γ-aluminum oxide hydroxide (Cmc21)
functional: r2SCAN, of the electrons alone, at long wavelengths
optical birefringence: 0.023
real part of the refractive index: 1.652
lab value: refractive index = 1.661 (at 589 nm, greatest principal value, optical mineralogy); AlO(OH) (diaspore, Pnma): size of the birefringence = 0.048 (single crystal, at 589 nm)

Au3Sn (Pm-3m)
functional: DFT-r2SCAN
vF (rms): 10.73 10⁵ m/s
ħω_p,a: 7.28 eV
Drude plasma frequency for E ∥ b: 7.28 eV
ωp,c: 7.28 eV